{"formula": "Bi2 Pd3 Se2", "sg": "C2/m", "case": "uniaxial strain ∥ [001]: +0.75%", "xc": "PBEsol", "density of states within about 0.4 eV of the Fermi energy [states/eV per atom]": 0.342, "strain energy [meV per atom]": 0.124, "uniaxial normal stress (compression negative) [GPa]": 0.327}
{"formula": "Au1 Pd2 Te6", "sg": "P-31m", "case": "(0001) biaxial strain, ε = +2.4%", "xc": "PET-OMAD-S (machine-learned potential)", "strain energy [meV per atom]": 8.286, "mean in-plane normal stress in the tension-positive convention [GPa]": 2.251}
{"formula": "Ga1 Mg1 Ni2", "sg": "Pm-3m", "xc": "MACE-MPA-0 (machine-learned potential)", "Hill shear modulus [GPa]": 41.11, "polycrystalline Young's modulus (Hill) [GPa]": 109.6, "highest zone-center phonon frequency of the computed cell [cm^-1]": 301.8, "ΔE relative to the Fm-3m configuration [meV per atom]": 13.98, "polycrystalline Poisson's ratio ν (Hill average)": 0.333}
{"formula": "Au1 Ba1 Ga2", "sg": "Cmcm", "case": "in the unit cell of BaCuGa2", "xc": "PET-OMAD-S (machine-learned potential)", "Hill shear modulus [GPa]": 23.48, "polycrystalline Young's modulus (Hill) [GPa]": 63.49, "polycrystalline Poisson's ratio ν (Hill average)": 0.352, "longitudinal sound velocity vl (polycrystalline) [km s⁻¹]": 3.394, "isotropic aggregate VS [km s⁻¹]": 1.623, "θD from elastic constants [K]": 193.8}
{"formula": "Ga5 Ni1 U1", "sg": "P4/mmm", "xc": "HSE06", "remark": "not the ground state", "net spin moment [Bohr magnetons per atom]": 0.29}
{"formula": "Co6 Pt1 Rh1", "sg": "P-6m2", "xc": "PBEsol", "volume per atom [Å³/atom]": 11.5}
{"formula": "Bi2 Ge1 Te4", "sg": "R3m", "case": "R3m atomic arrangement with 20% mixed pairs", "xc": "LDA", "remark": "doubtful: it includes the strain energy of another functional's geometry", "E_rel (reference: R-3m ordering, 40% unlike pairs) [meV per atom]": 15.02}
{"formula": "Cl5 Ni1 Rb2", "sg": "I4mm", "xc": "LDA", "maximum site-projected spin moment [μB]": 0.600, "orientationally averaged effective hole mass (harmonic average) [m_0]": 1.853}
{"formula": "Mn2 Pt3 Zn1", "sg": "P-3m1", "xc": "PET-OMat-S (machine-learned potential)", "remark": "not the ground state", "min. optical phonon freq. at Γ (imag. as negative) [cm^-1]": 37.11}
{"formula": "Mo1 Ta1 V1", "sg": "Imma", "xc": "r2SCAN+SOC", "density of states within about 0.2 eV of the Fermi energy [states/eV per atom]": 0.458}
{"formula": "P2 Sc1 Zr1", "sg": "Fd-3m", "xc": "BLYP", "remark": "doubtful: it includes the strain energy of another functional's geometry", "enthalpy of formation [eV/atom]": -1.47}
{"formula": "S2 V1", "case": "2D sheet, in the unit cell of TaS2", "xc": "SevenNet-0 (machine-learned potential)", "min. optical phonon freq. at Γ (imag. as negative) [cm^-1]": 60.14}
{"formula": "Co1 Ga4 Pt1 Sc2", "sg": "Amm2", "xc": "MACE-MPA-0 (machine-learned potential)", "remark": "without LO-TO splitting", "top zone-centre optical mode [cm^-1]": 234}
{"formula": "SnS2", "sg": "P-6m2", "xc": "evGW@r2SCAN", "optical absorption threshold at 10 per micron [eV]": 2.778, "optical reflectivity at a wavelength of 589 nm [%]": 25.28, "optical constant n at 589 nm": 3.020, "optical constant n at 193 nm": 2.970, "optical extinction coefficient at a wavelength of 193 nm": 1.660, "experiment": "SnS2 (P-3m1): refractive index 2.16 (at 589 nm, least principal value)"}
{"formula": "Mn2 N3 Sr1", "sg": "Cmcm", "xc": "PBEsol", "volume per atom [Å³/atom]": 13.5}
{"formula": "CNH6F", "sg": "R3m", "xc": "DD-RSH-CAM", "calculated minimum direct energy gap [eV]": 12.22}
{"formula": "Co1 Ru1 Si2 Ti2", "sg": "R3m", "xc": "MN15-L", "density of states within about 0.2 eV of the Fermi energy [states/eV per atom]": 0.594}
{"formula": "Nb2Mn4GeSi", "sg": "P4/mmm", "xc": "LDA", "density of states within about 0.2 eV of the Fermi energy [states/eV per atom]": 1.011, "maximum site-projected spin moment [μB]": 0.000}
{"formula": "Ag2 Cu1 N1 Te4", "sg": "I-4", "xc": "PET-MAD-S 1.6 (machine-learned potential)", "remark": "doubtful: it relaxed to a cell whose proportions differ from the given one's by over 8%", "enthalpy of formation [eV/atom]": 0.28}
{"formula": "Li2Ba7Sn2P12O40", "sg": "P-1", "xc": "PBEsol", "bulk elastic modulus [GPa]": 30}
{"formula": "As2 Ga1 In4 P3", "sg": "Imm2", "case": "(001) biaxial strain, ε = +2%", "xc": "r2SCAN", "volume per atom [Å³/atom]": 26.0}
{"formula": "Co3 Hf2 Ni4", "sg": "C2/m", "case": "(010) biaxial strain, ε = -1.6%", "xc": "r2SCAN", "maximum distance from Ni to its first-shell neighbors [Å]": 2.780, "out-of-plane strain normal to (010) [%]": 1.432}
{"formula": "ZrSn2PtSe8", "sg": "P2/m", "xc": "HSE06+D3", "calculated band gap Eg [eV]": 0.93}
{"formula": "Co7 Nb3 Ni1 Ti1", "sg": "R3m", "xc": "PET-OMat-S (machine-learned potential)", "volume per atom [Å³/atom]": 12.6}
{"formula": "Al1 B2 In1 N4", "sg": "I-42m", "xc": "LAK", "effective mass of electrons [m_0]": 0.33}
{"formula": "Eu1 F1 Sb1 Zn1", "sg": "P4/nmm", "case": "+2.25% shear deformation between [001] and [100]", "xc": "SevenNet-0 (machine-learned potential)", "strain energy [meV per atom]": 0.455, "shear stress [GPa]": 0.316}
{"formula": "Cr1 Ir2 Sn1", "sg": "Fm-3m", "xc": "MACE-MPA-0 (machine-learned potential)", "remark": "doubtful: the cell is unstable against strain in DFT", "single-crystal elastic constant C11 [GPa]": 96.11, "single-crystal elastic constant C12 [GPa]": 213.7, "single-crystal elastic constant C44 [GPa]": 94.62}
{"formula": "Al1 B5 N4 P2", "sg": "R3", "case": "(0001) biaxial strain, ε = -0.5%", "xc": "rSCAN", "volume per atom [Å³/atom]": 8.8}
{"formula": "low-temperature monoclinic BaBiO3", "sg": "P21/c", "case": "+2% biaxial strain in the (001) plane", "xc": "r2SCAN", "maximum distance from Bi to its first-shell neighbors [Å]": 2.350, "out-of-plane strain normal to (001) [%]": -1.314}
{"formula": "β-Be3N2", "case": "(0001) biaxial strain, ε = +3%", "xc": "HSE06", "volume per atom [Å³/atom]": 7.1, "experiment": "unstrained Be3N2 (Ia-3): volume 6.75 Å³/atom (diffraction)"}
{"formula": "As1 B1 Ga1 P1", "sg": "R3m", "case": "(0001) biaxial strain, ε = +2.4%", "xc": "HSE06", "calculated band gap Eg [eV]": 1.59}
{"formula": "LaPtGe2", "sg": "Cmcm", "xc": "r2SCAN", "maximum distance from Ge to its first-shell neighbors [Å]": 2.542}